Hf2N2Te (space group P21/m) | DFT-HSE06 | calculated smallest valence-to-conduction band separation at the same k-point: 2.32 eV
AgAlTeSe (space group I212121) | DFT-HSE06 | calculated smallest valence-to-conduction band separation at the same k-point: 2.07 eV
InSn2Te2Br (space group P21/m) | DFT-HSE06 | calculated smallest valence-to-conduction band separation at the same k-point: 0.83 eV
tetragonal zinc difluoride | DFT-HSE06 | calculated smallest valence-to-conduction band separation at the same k-point: 6.15 eV | calculated density: 4.86 g/cm^3 | formation energy with respect to competing phases: -2490 meV atom⁻¹ [expt.: band gap = 7.0 eV, density = 4.95 g/cm³ (tetragonal)]
Ba3PbBi4O12 (space group P1) | DFT-HSE06 | calculated smallest valence-to-conduction band separation at the same k-point: 1.53 eV
InGaN2 (space group C2) | DFT-HSE06 | calculated smallest valence-to-conduction band separation at the same k-point: 1.16 eV | calculated band-gap energy (incl. SOC): 1.15 eV [expt.: In0.5Ga0.5N (alloy, wurtzite, P63mc): band gap = 1.75 eV (film, 295 K, optical absorption)]
K5LiIn2NHS5 (space group Cc) | DFT-HSE06 | calculated smallest valence-to-conduction band separation at the same k-point: 3.14 eV | calculated band-gap energy (incl. SOC): 3.14 eV
stannite Cu2CdSiTe4 | r2SCAN+rVV10 | calculated smallest valence-to-conduction band separation at the same k-point: 0.77 eV
Rb2PaTaO6 (space group Imma) | DFT-HSE06 | calculated smallest valence-to-conduction band separation at the same k-point: 4.38 eV | calculated band-gap energy (incl. SOC): 4.03 eV
Mg4TeSe3 (space group P3m1) | DFT-HSE06 | calculated smallest valence-to-conduction band separation at the same k-point: 2.57 eV | calculated band-gap energy (incl. SOC): 2.28 eV
Hg3Zr2Ti3Br10 (space group Cm) | DFT-HSE06 | calculated smallest valence-to-conduction band separation at the same k-point: 1.08 eV | calculated band-gap energy (incl. SOC): 1.01 eV
orthorhombic digallium triselenide | DFT-HSE06 | calculated smallest valence-to-conduction band separation at the same k-point: 1.71 eV | calculated band-gap energy (incl. SOC): 1.59 eV [expt.: Ga2Se3 (α, sphalerite, F-43m): smallest direct gap = 2.1 eV; Ga2Se3 (β, Cc): band gap = 2.04 eV (77 K, indirect, electroabsorption)]
PdPt3Sn4S4 (space group Pca21) | DFT-HSE06 | calculated smallest valence-to-conduction band separation at the same k-point: 0.93 eV | calculated band-gap energy (incl. SOC): 0.84 eV
Ag3BiF6 (space group P21/c) | DFT-HSE06 | calculated smallest valence-to-conduction band separation at the same k-point: 4.20 eV
La2O2(CN2) (space group P-3m1) | DFT-HSE06 | calculated smallest valence-to-conduction band separation at the same k-point: 5.09 eV
Zn9Ge8Ta2O30 (space group R3) | DFT-r2SCAN | calculated smallest valence-to-conduction band separation at the same k-point: 2.97 eV